DFT results

crystal & symmetry & system & method & result & measured \\
\hline
triclinic PbSnSe$_2$ & P$\bar{1}$ & - & r2SCAN meta-GGA & unit-cell parameter a 4.313 Å; b 7.472 Å; lattice parameter c 7.479 Å & - \\
tetragonal Mg$_2$RhAu & P4/mmm & - & r2SCAN meta-GGA & unit-cell parameter a 3.239 Å; lattice parameter c 6.069 Å & - \\
KH2CoPO5 & Pmn21 & Ge substituting for P, 1 in 4 & r2SCAN meta-GGA & unit-cell parameter a 5.563 Å; b 8.327 Å; lattice parameter c 4.778 Å; ⟨d⟩ from the doped site to its 4 NNs 1.762 Å; volumetric strain based on volume per atom 1.096 % & - \\
CsCrI3 & Pbcn & - & GGA-PBEsol & unit-cell parameter a 7.952 Å; b 13.83 Å; lattice parameter c 6.693 Å & - \\
Au5Ag2 & P-1 & - & r2SCAN meta-GGA & unit-cell parameter a 5.030 Å; b 6.931 Å; lattice parameter c 7.544 Å & - \\
trigonal ScAgGa & P31m & Au incorporated on the Ag sublattice (next to 3 Ga and 6 Sc), 1 in every 9 substituted & r2SCAN meta-GGA & unit-cell parameter a 7.428 Å; lattice parameter c 3.446 Å; ⟨d⟩ from the doped site to its 9 NNs 2.800 Å; volumetric strain based on volume per atom -0.132 % & - \\
hexagonal HfSi$_2$ (hafnium disilicide) & P6$_2$22 & - & r2SCAN meta-GGA & unit-cell parameter a 4.939 Å; lattice parameter c 6.822 Å; ρ 8.112 g/cm^3; average nearest-neighbor distance ⟨d$_{NN}$⟩ 2.666 Å; closest atom–atom distance 2.647 Å & HfSi2 (C49, Cmcm): density 8030 kg/m³ \\
TaTcIrAl & F-43m & Nb substituting for Ta, 12.5% Nb & r2SCAN meta-GGA & unit-cell parameter a 6.198 Å; ⟨d⟩ from the doped site to its 8 NNs 2.687 Å; volumetric strain based on volume per atom 0.045 % & - \\
orthorhombic MnCoB$_2$ & Pmc2$_1$ & Cr incorporated on the Mn sublattice, 12.5% Cr doping & GGA-PBEsol & unit-cell parameter a 2.980 Å; b 3.961 Å; lattice parameter c 5.298 Å; ⟨d⟩ from the doped site to its 7 NNs 2.142 Å; volumetric strain based on volume per atom 0.067 % & - \\
tetragonal Y$_3$Zn & P4/mmm & - & r2SCAN meta-GGA & unit-cell parameter a 3.577 Å; lattice parameter c 8.834 Å & - \\
orthorhombic TiPdSi & Pnma & As incorporated on the Si sublattice, 1 in every 16 substituted & r2SCAN meta-GGA & unit-cell parameter a 6.341 Å; b 3.773 Å; lattice parameter c 7.396 Å; ⟨d⟩ from the doped site to its 9 NNs 2.617 Å; volumetric strain based on volume per atom 0.346 % & - \\
hexagonal Mg$_4$IrPdIn$_2$ & P$\bar{6}$m2 & - & r2SCAN meta-GGA & unit-cell parameter a 4.633 Å; lattice parameter c 8.393 Å & - \\
tetragonal NaLuS$_2$ (sodium lutetium sulfide) & I4$_1$/amd & - & HSE06 hybrid DFT & unit-cell parameter a 5.467 Å; lattice parameter c 11.45 Å; ρ 5.085 g/cm^3; average nearest-neighbor distance ⟨d$_{NN}$⟩ 2.686 Å; average distance from S to its 5 nearest neighbors 2.726 Å & - \\
1T-zirconium ditelluride & P$\bar{3}$m1 & K incorporated on the Zr sublattice, 1 in every 9 substituted & r2SCAN+rVV10 & unit-cell parameter a 4.057 Å; lattice parameter c 6.656 Å; ⟨d⟩ from the doped site to its 6 NNs 3.202 Å; volumetric strain based on volume per atom 2.394 % & - \\
cubic Be$_3$ZnSe$_4$ & P$\bar{4}$3m & Cu incorporated on the Zn sublattice, 1 in every 8 substituted & r2SCAN meta-GGA & unit-cell parameter a 5.287 Å; ⟨d⟩ from the doped site to its 4 NNs 2.369 Å; volumetric strain based on volume per atom -0.327 % & - \\
enargite-type copper selenophosphate & - & S incorporated on the Se sublattice (site 3 of 3), 1 in every 16 substituted & r2SCAN meta-GGA & unit-cell parameter a 7.637 Å; b 6.647 Å; lattice parameter c 6.359 Å; ⟨d⟩ from the doped site to its 4 NNs 2.246 Å; volumetric strain based on volume per atom -1.078 % & - \\
tetragonal AgCu$_2$Al$_4$ & I4mm & - & r2SCAN meta-GGA & unit-cell parameter a 2.780 Å; lattice parameter c 26.56 Å & - \\
rhombohedral TiMo$_5$Al$_2$ & R$\bar{3}$m & Zn incorporated on the Al sublattice, 1 in every 8 substituted & r2SCAN meta-GGA & unit-cell parameter a 4.430 Å; lattice parameter c 21.69 Å; ⟨d⟩ from the doped site to its 14 NNs 2.892 Å; volumetric strain based on volume per atom -0.167 % & - \\
cubic Au (gold) & Im$\bar{3}$m & - & r2SCAN meta-GGA & unit-cell parameter a 3.280 Å; ρ 18.54 g/cm^3; average nearest-neighbor distance ⟨d$_{NN}$⟩ 2.841 Å; average distance from Au to its 8 nearest neighbors 2.841 Å & Au (Fm-3m): density 19.32 g/cm³ (cast) \\
orthorhombic In$_3$AlAs$_2$Sb$_2$ & Pmm2 & - & r2SCAN meta-GGA & unit-cell parameter a 4.396 Å; b 4.418 Å; lattice parameter c 12.44 Å & - \\
monoclinic Pb$_6$S$_5$Se & C2/m & - & HSE06 hybrid DFT & unit-cell parameter a 7.348 Å; b 12.73 Å; lattice parameter c 7.352 Å; ρ 7.591 g/cm^3; average nearest-neighbor distance ⟨d$_{NN}$⟩ 2.975 Å; average distance from Se to its 6 nearest neighbors 3.050 Å & - \\
tetragonal Pt$_4$Cu$_3$ & I4/mmm & Ga incorporated on the Pt sublattice (site 1 of 2), 1 in every 20 substituted & r2SCAN meta-GGA & unit-cell parameter a 2.740 Å; lattice parameter c 25.49 Å; ⟨d⟩ from the doped site to its 12 NNs 2.709 Å; volumetric strain based on volume per atom -0.155 % & - \\
tetragonal Nb$_3$In & P4/mmm & - & r2SCAN meta-GGA & unit-cell parameter a 3.436 Å; lattice parameter c 6.390 Å; ρ 8.665 g/cm^3; average nearest-neighbor distance ⟨d$_{NN}$⟩ 2.873 Å; closest atom–atom distance 2.836 Å & - \\
CoNi3Cu4 & P-4m2 & Fe substituting for Co, 1 in 4 & r2SCAN meta-GGA & unit-cell parameter a 3.559 Å; lattice parameter c 6.986 Å; ⟨d⟩ from the doped site to its 12 NNs 2.507 Å; volumetric strain based on volume per atom 0.127 % & - \\
CsY2Br7 & Cmmm & - & r2SCAN meta-GGA & unit-cell parameter a 8.969 Å; b 14.51 Å; lattice parameter c 5.594 Å; ρ 3.970 g/cm^3; average nearest-neighbor distance ⟨d$_{NN}$⟩ 2.952 Å; average distance from Y to its 7 nearest neighbors 2.871 Å & - \\
cubic HfCo$_5$ & F$\bar{4}$3m & Rh incorporated on the Co sublattice (16-fold site), 1 in every 20 substituted & GGA-PBEsol & unit-cell parameter a 6.623 Å; ⟨d⟩ from the doped site to its 16 NNs 2.788 Å; volumetric strain based on volume per atom 0.927 % & - \\
hexagonal CrRu$_3$ & P6$_3$/mmc & - & GGA-PBEsol & unit-cell parameter a 5.323 Å; lattice parameter c 4.188 Å; ρ 11.48 g/cm^3; average nearest-neighbor distance ⟨d$_{NN}$⟩ 2.581 Å; closest atom–atom distance 2.581 Å & - \\
triclinic SbAuF$_6$ & P$\bar{1}$ & H incorporated on the F sublattice (site 2 of 3), 1 in every 24 substituted & GGA-PBEsol & unit-cell parameter a 5.371 Å; b 5.631 Å; lattice parameter c 5.936 Å; ⟨d⟩ from the doped site to its 2 NNs 1.924 Å; volumetric strain based on volume per atom -6.081 % & - \\
tetragonal IrRh$_8$ & I4/mmm & - & r2SCAN meta-GGA & unit-cell parameter a 8.071 Å; lattice parameter c 3.804 Å & - \\
triclinic In$_6$GaSb$_7$ & P1 & - & r2SCAN meta-GGA & unit-cell parameter a 4.597 Å; b 10.27 Å; lattice parameter c 11.25 Å & - \\
ilmenite-type ZnGeO3 & R-3 & - & r2SCAN meta-GGA & unit-cell parameter a 4.975 Å; lattice parameter c 13.87 Å & a = 4.957, c = 13.86 Å (ilmenite type, high-pressure phase) \\
monoclinic Tl$_2$PbHfSe$_4$ & C2/c & - & r2SCAN meta-GGA & unit-cell parameter a 16.07 Å; b 8.551 Å; lattice parameter c 7.056 Å & a = 15.948, b = 8.472, c = 6.973 Å (on the paper's own axes) \\